{"formula": "ordered Ba0.5Ca0.5RuO3", "sg": "P4/mmm, No. 123", "xc": "GGA-PBE", "density of states within about 0.2 eV of the Fermi level [states/eV per atom]": 0.462, "spin polarisation near the Fermi level [%]": -4.76, "largest spin moment on one atom [μB]": 1.280}
{"formula": "ordered GaSb0.25As0.5P0.25", "sg": "P-42m, No. 111", "xc": "LDA", "volume [Å³ per atom]": 22.9}
{"formula": "ordered NbAs0.5P0.5", "sg": "Imm2, No. 44", "xc": "optB88-vdW", "remark": "doubtful", "density of states within about 0.2 eV of the Fermi level [states/eV per atom]": 0.184, "mean Fermi velocity [10⁵ m/s]": 3.028}
{"formula": "Pd3Ni5Si8", "sg": "Cm, No. 8", "xc": "r2SCAN+rVV10", "density of states within about 0.4 eV of the Fermi level [states/eV per atom]": 0.278}
{"formula": "TaWMo2P4", "sg": "Pmm2, No. 25", "case": "under biaxial strain of -1.6% in the (001) plane", "xc": "r²SCAN", "longest distance from Mo to its first shell of neighbours [Å]": 2.470, "strain normal to the (001) plane [%]": 1.336}
{"formula": "willemite-II Si3N4", "sg": "I-43d", "case": "at 6 GPa", "xc": "GGA-PBEsol", "static dielectric constant": 9.5, "experiment": "Si3N4 (phase not stated) at ambient pressure: static permittivity 7.6"}
{"formula": "calcium nitride chloride (Ca2NCl)", "sg": "R-3m, No. 166", "xc": "PBE+D3(BJ)", "volume [Å³ per atom]": 18.6}
{"formula": "aluminium antimonide (AlSb)", "sg": "I-4m2, No. 119", "xc": "GGA-PBEsol", "volume [Å³ per atom]": 22.7, "experiment": "AlSb (F-43m): volume 28.86 Å³/atom (diffraction)"}